r2SCAN+rVV10 gives 2H-Te2W an elastic constant C33 of 44.15 GPa, an elastic constant C44 of 19.24 GPa and a Poisson's ratio (Hill average) of 0.185.
r2SCAN gives La3Sc (space group Imm2) (+1.2% uniaxial strain along [010]) a volume of 35 Å³/atom.
PBE gives As2CrFe (space group Pmc21) (remark: doubtful) a density of states within about 0.2 eV of the Fermi level of 0.588 states/eV per atom and a spin polarisation near the Fermi level of -29.77 %.
PBE gives O3PbTi (space group Amm2) a volume of 13 Å³/atom. In the lab, O3PbTi (P4mm) shows a volume of 12.66 Å³/atom (90 K, diffraction).
revTPSS predicts that Br6Cs2PbSn (space group Fm-3m) has an electron effective mass of 0.18 m_e.
PBE+D3(BJ) gives InPS2Te2 (space group C2) (biaxial ε∥ = -1%, (001) plane) a lattice constant a of 8.489 Å, a lattice constant c of 5.721 Å, a density of 4.441 g/cm³, a mean distance to the nearest neighbour of 2.308 Å, a shortest distance from Te to its first shell of neighbours of 2.517 Å and a longest distance from Te to its first shell of neighbours of 2.781 Å.
PBE predicts that Co7GeSi (space group P3m1) (at a pressure of 6 GPa) has a volume of 11 Å³/atom.
AM05 predicts that Ca2PH (space group P-6m2) (at 6 GPa) has a volume of 23 Å³/atom.
PBEsol gives AlN2Sc (space group P4/mmm) (+1% [100] uniaxial strain) (remark: doubtful) a lowest optical phonon at the zone centre (negative if imaginary) of 197.9 cm⁻¹.
PBEsol gives fcc Ti a bulk modulus of 116 GPa. Experiment gives Ti (α (hcp), P63/mmc) a bulk modulus of 108.4 GPa (293 K).
r2SCAN+rVV10 gives HfSi4Ti3 (space group Pmc21) (remark: doubtful: it includes the strain energy of another functional's geometry) a formation energy of -0.8 eV/atom.
PBE predicts that S3SeZn4 (space group P3m1) (+3.6% shear deformation between [0001] and [1-100]) has a mean distance to the nearest neighbour of 2.368 Å, a shortest distance from Zn to its first shell of neighbours of 2.350 Å and a longest distance from Zn to its first shell of neighbours of 2.477 Å.
PET-OMat-S (machine-learned potential) predicts that TaWSi2C4 (space group P3m1) has a formation energy of 0.1 eV/atom.
SCAN gives Si6TaTiW (space group P2) (under uniaxial strain of +3% in the [001] direction, other dimensions fixed) a density of states within about 0.2 eV of the Fermi level of 0.333 states/eV per atom.
r2SCAN gives SrCuSb (space group P63/mmc) (-1% uniaxial strain along [0001]) a lattice constant a of 4.522 Å, a lattice constant c of 8.808 Å, a density of 5.812 g/cm³, a mean distance to the nearest neighbour of 2.879 Å, a shortest distance from Sb to its first shell of neighbours of 2.611 Å and a longest distance from Sb to its first shell of neighbours of 2.611 Å. As measured, unstrained SrCuSb (P63/mmc) has a = 4.527, c = 8.749 Å (295 K, powder XRD).
HSE06@PBE gives ZrSiC2 (space group P63mc) a calculated smallest direct gap of 1.673 eV.
SevenNet-l3i5 (machine-learned potential) gives Hf4O7S (space group P1) (+1% [010] uniaxial strain) a volume of 12 Å³/atom.
revTPSS gives Fe3Mn3Sn2 (space group P-6m2) a magnetic moment of 1.4 μB/atom.
PBE predicts that CuGa2In (space group P4/mmm) has a density of states within about 0.2 eV of the Fermi level of 0.416 states/eV per atom and a mean Fermi velocity of 12.03 10⁵ m/s.
PBE gives GeHfO4 (space group Cmmm) (keeping the TiGeO4 lattice) (remark: without LO-TO splitting) a highest zone-center phonon of 888 cm-1.
PBEsol gives neighborite (F3MgNa) a calculated band gap of 6.9 eV.
PBE predicts that AlC4SiTa6 (space group P-6m2) has a lattice constant a of 3.124 Å, a lattice constant c of 18.71 Å, a density of 12.48 g/cm³ and a mean distance to the nearest neighbour of 2.297 Å.
r2SCAN gives AsIn2P (space group R3m) a volume of 27 Å³/atom.
PBE predicts that BaSrTi2O6 (space group P4/mmm) has a volume of 13 Å³/atom.
PBEsol gives Ni7Pt (space group Fm-3m) a density of states within about 0.2 eV of the Fermi level of 1.601 states/eV per atom, a spin polarisation near the Fermi level of -75.03 % and a largest spin moment on one atom of 0.753 μB.
PET-OMAD-S (machine-learned potential) predicts that layered hexagonal AlN (space group P63/mmc) (at 10 GPa) (remark: without LO-TO splitting) has a highest zone-center phonon of 731 cm-1. Experimentally, AlN (F-43m) has a highest zone-centre phonon of 646 cm⁻¹ (film, infrared spectroscopic ellipsometry).
PET-OMat-S (machine-learned potential) gives Co9Cu5 (space group P3m1) (biaxial ε∥ = -1.6%, (0001) plane) an energy relative to the unstrained cell of 7.162 meV/atom and a mean in-plane stress, positive in tension of -6.611 GPa.
r2SCANh predicts that O6Si2Ti (space group C2) has a calculated smallest direct gap of 5.749 eV.
MACE-MPA-0 (machine-learned potential) gives N2WZr (space group R-3m) a formation energy of -0.8 eV/atom.
PBEsol predicts that GaN4Sc3 (space group R-3m) (+2.25% [11-20] uniaxial strain) has a calculated band gap of 0.2 eV.
PET-OMat-S (machine-learned potential) gives PbSiZr2 (space group Pmn21) a formation energy of -0.4 eV/atom.
PBE gives YGaAlN3 (space group Imm2) (on the lattice of InGaAlN3) a mean distance to the nearest neighbour of 2.062 Å and a mean distance from the Y site to its 6 nearest neighbours of 2.289 Å.